Calculations on AsBrHg$_2$ (R3m) with LDA yield a ΔH$_f$ of -0.18 eV atom⁻¹.
Calculations on C$_2$Ge$_2$PbSi$_3$ (Amm2) (pressure: 10 GPa) with GGA-PBEsol yield a V/N of 15.6 A^3/atom.
With GGA-PBE, we obtain for cubic AlTiBi2O6 (#225) (remark: doubtful) a density of states within about 0.2 eV of the Fermi energy of 0.344 states/eV per atom.
Calculations on rocksalt lead monoselenide (Fm-3m) (ε$_{biax}$ = +2% in the (111) plane) with PET-OMAD-S (machine-learned potential) (remark: without LO-TO splitting) yield a highest phonon wavenumber at q = 0 (without LO–TO splitting) of 54 cm-1. In experiments on unstrained PbSe (rock-salt, Fm-3m), the zone-centre TO phonon is 5.5 meV.
With r²SCAN, we obtain for an ultrathin sheet of elemental antimony (remark: doubtful: it relaxed to a cell whose proportions differ from the given one's by over 8%) an E$_{vac}$ − E$_{VBM}$ of 4.21 eV.
With LDA, we obtain for AuInO$_2$ (P4mm) a density of states within about 0.2 eV of the Fermi energy of 0.496 states/eV per atom and an average v$_F$ of 4.974 10⁵ m/s.
Calculations on manganese selenophosphate (R-3) (pressure: 2 GPa) with rSCAN yield a net magnetic moment μ of 0.00 μB per atom.
With GGA-PBEsol, we obtain for La3NbO7 (Cmcm) (-1.2% uniaxial strain along [100]) (remark: doubtful) an electron effective mass m* of 1.41 m_0.
With PET-MAD-S 1.6 (machine-learned potential), we obtain for aluminum trihydride (Cmcm) a V/N of 9.8 A^3/atom. Experimentally, AlH3 (Pnnm) has a volume of 9.52 Å³/atom (293 K, diffraction).
With PET-OMAD-S (machine-learned potential), we obtain for Cd$_2$Pb$_2$Se$_5$Sn (R3m) a c$_{44}$ of 32.41 GPa, an isotropic Poisson ratio (VRH) of 0.320, a polycrystalline longitudinal sound velocity of 3.347 km/s, a transverse elastic wave velocity in the polycrystal of 1.720 km/s and an elastic Debye temperature θ$_D$ of 195.1 K.
Calculations on ordered In$_{1.5}$Ga$_{0.5}$O$_3$ (R3) with MACE-MPA-0 (machine-learned potential) yield a V/N of 12.3 A^3/atom.
Calculations on MgZnO2 (P-6m2) (+0.8% uniaxial strain along [0001]) with GGA-PBEsol yield an ε(0) of 12.8.
With HSE06@PBE, we obtain for ordered GaSe$_{0.75}$S$_{0.25}$ (P3m1) ((0001) biaxial strain, ε$_∥$ = +2%, ε$_⊥$ = 0) a theoretical E$_g$ of 1.21 eV.
Calculations on GeO$_4$Ti (P6$_3$) with GGA-PBE yield a V/N of 21.7 A^3/atom.
Calculations on MoWO6 (P4mm) with GLLB-SC (remark: doubtful) yield an electron effective mass m* of 0.36 m_0.
With GGA-PBEsol, we obtain for an ultrathin sheet of tungsten(IV) sulfide (biaxial strain ε$_∥$ = +2%) a strain energy of 12.36 meV/atom and a mean in-plane stress (σ$_{xx}$ + σ$_{yy}$)/2 (negative in compression) of 3.369 N/m.